{"formula": "87R-SiC", "sg": "R3m", "case": "(112̄0) in-plane biaxial strain of +1.2%", "xc": "hybrid DFT (HSE06)", "volume [Å³/atom]": 10.5, "experiment": "unstrained SiC (R3m): volume = 10.36 Å³/atom (diffraction)"}
{"formula": "CuPd₂Mo", "sg": "I4/mmm", "xc": "EAM (force field)", "volume [Å³/atom]": 14.8}
{"formula": "GaCdCo₂Ir₂Ti₂", "sg": "P4̄m2", "xc": "DFT (r2SCAN)", "remark": "doubtful: the run may have ended in a false, metastable or unconverged electronic or spin state", "mean density of states in a window of roughly ±0.2 eV centred on EF [states/eV per atom]": 0.397, "VRH shear modulus G [GPa]": 87.78, "Young's modulus (Voigt–Reuss–Hill average) [GPa]": 231.3, "c11 [GPa]": 310.4, "c12 [GPa]": 137.9, "c13 [GPa]": 183.2}
{"formula": "Pd6AuCu2Sn3", "sg": "Pmmm", "case": "-0.75% biaxial strain in the (010) plane", "xc": "SevenNet-0 (machine-learned potential)", "minimum optical phonon frequency ω_min at the Γ point (imaginary modes negative) [cm^-1]": 26.33}
{"formula": "CuAgIrBr6", "sg": "R3", "case": "+2.4% biaxial strain in the (0001) plane, other dimensions held", "xc": "r2SCAN+D3(BJ)", "magnetic moment per atom [μ_B/atom]": 0.11}
{"formula": "Ga₂PdPtV₂", "sg": "P6̄m2", "xc": "DFT-PBEsol", "remark": "not the ground state; doubtful", "ΔEf [eV per atom]": -0.42}
{"formula": "W₄V₉", "sg": "R3̄m", "xc": "DFT-PBEsol", "volume [Å³/atom]": 13.9}
{"formula": "InMnHf₂", "sg": "P4/mmm", "xc": "vdW-DF2", "minimum optical phonon frequency ω_min at the Γ point (imaginary modes negative) [cm^-1]": 62.04}
{"formula": "Rh₂CrS₄", "sg": "Fd3̄m", "xc": "DFT-PBEsol", "mean density of states in a window of roughly ±0.4 eV centred on EF [states/eV per atom]": 0.616, "maximum spin magnetic moment on a single atom [μB]": 2.582}
{"formula": "CuAuK₄AsP", "sg": "Cm", "case": "P = 1 GPa", "xc": "DFT-PBEsol", "volume [Å³/atom]": 26.0}
{"formula": "C6H10S2", "sg": "P21/c", "case": "-0.75% biaxial strain in the (001) plane", "xc": "r2SCAN+D3(BJ)", "volume [Å³/atom]": 10.4}
{"formula": "MoSe₂", "sg": "P2₁/m", "xc": "r2SCAN+D3(BJ)", "lattice constant a [Å]": 5.937, "unit-cell edge length b [Å]": 3.284, "lattice constant c [Å]": 6.548, "crystal density [g/cc]": 6.608, "mean nearest-neighbour (NN) spacing [Å]": 2.531, "conventional unit cell angle β [deg]": 91.61, "experiment": "MoSe2 (hexagonal, P63/mmc): density = 6.9 g/cm³ (298 K)"}
{"formula": "AlAuS₂", "sg": "P4₂/m", "xc": "DD-r2SCANH", "calculated band gap [eV]": 5.38}
{"formula": "Au₃YSi₂", "sg": "P6/mmm", "xc": "DFT-PBEsol", "calculated band gap [eV]": 0.00}
{"formula": "AlGa", "sg": "R-3m", "case": "-1.5% biaxial strain in the (0001) plane", "xc": "hybrid DFT (HSE06)", "calculated band gap [eV]": 0.00}
{"formula": "GaAgTe₂", "sg": "Amm2", "case": "-2.4% [010] uniaxial strain", "xc": "hybrid DFT (HSE06)", "calculated band gap [eV]": 0.00, "experiment": "unstrained GaAgTe2 (chalcopyrite, I-42d): band gap = 1.35 eV"}